Simulation summary

MACE-MPA-0 (machine-learned potential) gives ZnPb4S4Se in R3m (remark: without LO-TO splitting) a top zone-centre optical mode of 262 cm-1.
DFT-HSE06 gives Ti2NbHfC4 in Pmm2 a formation energy per atom of -0.95 eV per atom.
BEEF-vdW gives SnAuZr4C2 in P-6m2 an electronic DOS in a window of about ±0.2 eV centered on the Fermi energy of 0.634 states/eV per atom.
evGW0@r2SCAN gives ordered MgS0.25Te0.75 in R3m a theoretical VBM–CBM gap of 3.45 eV.
DFT-r2SCAN predicts that Sn2InMg9 in P4/mmm has a formation energy per atom of -0.13 eV per atom.
DFT (LDA) gives ScInAu2Se3S in P1 (remark: doubtful: it includes the strain energy of another functional's geometry) a formation energy per atom of -0.59 eV per atom.
r2SCAN+D3(BJ) predicts that SnZrTiS2Se4 in Cm has a mean interatomic distance between tin and its 6 nearest neighbouring atoms of 2.634 Å and a mean interatomic distance between zirconium and its 6 nearest neighbouring atoms of 2.623 Å.
DFT-HSE06 predicts that YCo4Ga in F-43m (-2% uniaxial strain along [001]) has a magnetization M of 1.20 μB per atom. When unstrained YCo4Ga (alloy, P6/mmm) is measured, the saturation moment per atom is 0.7167 μB (4 K, magnetisation to 9 T).
DFT-HSE06 predicts that Ca2PtAu5Al4 in Cmmm has a cell volume per atom of 19.2 Å^3/atom.
HISS predicts that VSb2 in I4/mcm has a lowest zone-center optical phonon frequency (negative if imaginary) of 118.6 cm-1.
DFT-r2SCAN predicts that VCaO2 in R-3m (remark: not the ground state) has a cell volume per atom of 11.6 Å^3/atom.
DFT-PBEsol gives Zn3MgSe3Te in Amm2 ((001) plane strained biaxially by -1.5%) (remark: doubtful) an average ε∞ of 7.092 and a zero-frequency electronic refractive index (directional average) of 2.663.
M11 predicts that cubic MgO2 ((001) plane strained biaxially by -2%) has a theoretical direct gap Eg,dir of 12.41 eV. Experiment gives MgO2 (Pa-3) an optical gap of 4.41 eV (nanostructure, UV-Vis absorption).
DFT-PBEsol predicts that Nb6PdAu in Pm-3 has an electronic DOS in a window of about ±0.4 eV centered on the Fermi energy of 1.118 states/eV per atom, a Voigt–Reuss–Hill shear modulus of 74.43 GPa, a modulus of elasticity (Hill average) of 198.9 GPa, a max. Γ phonon freq. (computed cell) of 239.9 cm-1, an excess enthalpy over a mechanical mixture of Pm-3n Nb3Au and Pm-3n Nb3Pd of 1.051 meV/atom and a Voigt-Reuss-Hill Poisson ratio ν_VRH of 0.336.
MS-B86bl gives rock-salt ZrC in Fm-3m an electronic DOS in a window of about ±0.2 eV centered on the Fermi energy of 0.144 states/eV per atom.
r2SCAN+SOC gives As2GaN3 in P3m1 a cell volume per atom of 16.5 Å^3/atom.
DFT-PBEsol gives MnPd2PtO6 in Cmmm a lowest zone-center optical phonon frequency (negative if imaginary) of 46.57 cm-1.
rev-vdW-DF2 predicts that PtV5 in Cmmm (remark: doubtful: it includes the strain energy of another functional's geometry) has a formation energy per atom of -0.26 eV per atom.
DFT-PBEsol predicts that ZnCd2Mg2S5 in Imm2 has an electron effective mass of 0.19 m_0.
PET-OMAD-S (machine-learned potential) gives In2B2P3As in P-4m2 a cell volume per atom of 18.0 Å^3/atom.
DFT-r2SCAN gives ordered Sn1.5Si1.5N4 in R-3m a lowest zone-center optical phonon frequency (negative if imaginary) of 170.7 cm-1.
DFT-r2SCAN predicts that RuWV4 in P4/mmm has a ρ0λ along c of 13.67 10⁻¹⁶ Ω m².
DFT-HSE06 gives ordered Ga0.8Al0.2P in Imm2 (cell parameters taken from Ga4AlAs5) a theoretical VBM–CBM gap of 2.00 eV.
PET-MAD-S 1.6 (machine-learned potential) predicts that Ag2Ti in P4/nmm (remark: without LO-TO splitting) has a top zone-centre optical mode of 316 cm-1.